Simulation summary

Q: What does DFT-r2SCAN give for tetragonal Hf5Pd25Te8 in I4/m, No. 87?
A: The volume is 21.2 Å³/atom.

Q: What does DFT-r2SCAN give for orthorhombic Sc3GeS2 in Immm, No. 71?
A: The density is 3.99 g/cm³, the energy above competing phases is -11 meV/atom, the cohesive energy is 5.41 eV/atom and the states at Fermi level is 0.29 per eV per atom.

Task: estimate the r2SCAN+rVV10 result for the (2-1-12) surface of Ra3Pb6Te2Se7 in P-31m.
Answer: surface energy 0.35 J/m2

Task: estimate the DFT-HSE06 result for orthorhombic KH4B5C2O8 in Pma2, No. 28.
Answer: theoretical least direct gap 3.98 eV

Task: estimate the DFT-r2SCAN result for wakefieldite (YVO4).
Answer: mean surface energy of the equilibrium shape 0.79 J/m², share of the equilibrium shape on its main form of face 65 %, flatness of the equilibrium shape 1, elongation of the equilibrium shape 1.72, sphericity of the equilibrium shape 0.84 and formation energy of a 5 nm particle -3.201 eV per atom

Task: estimate the DFT-r2SCAN result for trigonal Dy5Cr(BO3)6 in P-3, No. 147.
Answer: volume 11.3 Å³/atom

Q: What does r2SCAN+rVV10 give for cubic TlBaBiTeO6 in F-43m, No. 216?
A: The binding energy of a hydrogen-like donor is 2.7 meV, the orbital radius of a hydrogen-like donor is 61.2 Å and the static permittivity that screens a point charge is 44.7.

Q: What does DFT-r2SCAN give for orthorhombic Rb2Ba2HfNb2O10 in Cmcm, No. 63?
A: The volume is 15.4 Å³/atom.

Task: estimate the DFT-HSE06 result for monoclinic Sb3O4F7 in P2_1/m, No. 11.
Answer: theoretical least direct gap 3.74 eV and theoretical band gap with spin-orbit coupling 3.40 eV

Task: estimate the DFT-HSE06 result for orthorhombic AgS in Pnnm, No. 58.
Answer: theoretical least direct gap 1.69 eV and theoretical band gap with spin-orbit coupling 1.39 eV

Task: estimate the DFT-r2SCAN result for tetragonal ScTiTaOs4Al in P4/mmm, No. 123.
Answer: mean energy of a set of vacancies 2.60 eV

Q: What does PBEsol ΔSCF, scaled to measurement give for monoclinic Ba2SnS4 in P2_1/c, No. 14?
A: The estimated energy of Ce³⁺'s lowest 4f-5d absorption is 2.99 eV.

Q: What does DFT-HSE06 give for rhombohedral Ca3Ta4O12F2 in R-3m, No. 166?
A: The theoretical band gap is 5.09 eV.

Q: What does r2SCAN+rVV10 give for cubic CuRh2Te4 in Fd-3m, No. 227?
A: The volume is 23.6 Å³/atom.

Q: What does DFT-PBEsol give for Sr3GeO5 in Pa-3?
A: The density is 5.07 g/cm³ and the energy above competing phases is 24 meV/atom.

Task: estimate the r2SCAN+rVV10 result for GdMg7Hg24PTe31 in R3m (remark: the magnetic order is undecided).
Answer: largest atomic moment 7.01 μB, magnetisation 0.04 T and lead of parallel spins over the best other order 0.0 meV per magnetic atom

Task: estimate the DFT-r2SCAN result for C14 ScFe2.
Answer: mean energy of a set of vacancies 2.41 eV

Task: estimate the r2SCAN+U, scaled to measurement result for tetragonal CaMgSnS4 in P4_122, No. 91 (remark: relaxed in a mixed state, so perhaps too high).
Answer: energy of Mn²⁺'s emission from r2SCAN+U 2.31 eV

Task: estimate the DFT-r2SCAN result for monoclinic Li7AlNb2O10 in P2/c, No. 13.
Answer: formation energy -2.65 eV/atom

Task: estimate the DFT-r2SCAN result for LaTaNi2Si2 in P63/mmc.
Answer: magnetic moment 0.00 μB/atom

Q: What does r2SCAN+rVV10 give for a (111)-oriented monoclinic Sb15IF48 surface in Cm, No. 8?
A: The surface energy is 0.28 J/m2.

Task: estimate the DFT-r2SCAN result for orthorhombic CsAg2I3 in Pnma, No. 62.
Answer: density 4.91 g/cm³, energy above competing phases -11 meV/atom and cohesive energy 2.52 eV/atom

Task: estimate the DFT-HSE06 result for KMg6AlGe3O13(OH)F in P-1.
Answer: theoretical least direct gap 5.08 eV

Task: estimate the DFT-r2SCAN result for tetragonal NaSn2F5 in P4_2/nbc, No. 133.
Answer: magnetic moment 0.00 μB/atom